Simulation summary

| compound | space group | theory | cell volume per atom [Å3/atom] | expt. |
|---|---|---|---|---|
| RuMn | Pm3̄m | r2SCAN meta-GGA | 13.4 | - |
| La₂O₃ | R3̄c | r2SCAN meta-GGA | 17.6 | La2O3 (Ia-3): volume = 18.62 Å³/atom (diffraction) |
| HfTaFe2 | P4/mmm | r2SCAN meta-GGA | 14.9 | - |
| Sr2YHfAs4 | P2/m | r²SCAN+rVV10 | 25.9 | - |
| KNpO₁₁N₃ | C2/c | r²SCAN+U | 14.3 | - |
| C₁₄H₁₀BrN₃O₃S | P1̄ | r²SCAN+rVV10 | 11.0 | - |
| Pa₃ScNa₄Te₈ | R3̄m | r²SCAN+rVV10 | 30.7 | - |
| M'-fergusonite TaErO₄ | - | r2SCAN meta-GGA | 12.0 | volume = 12.17 Å³/atom (diffraction) |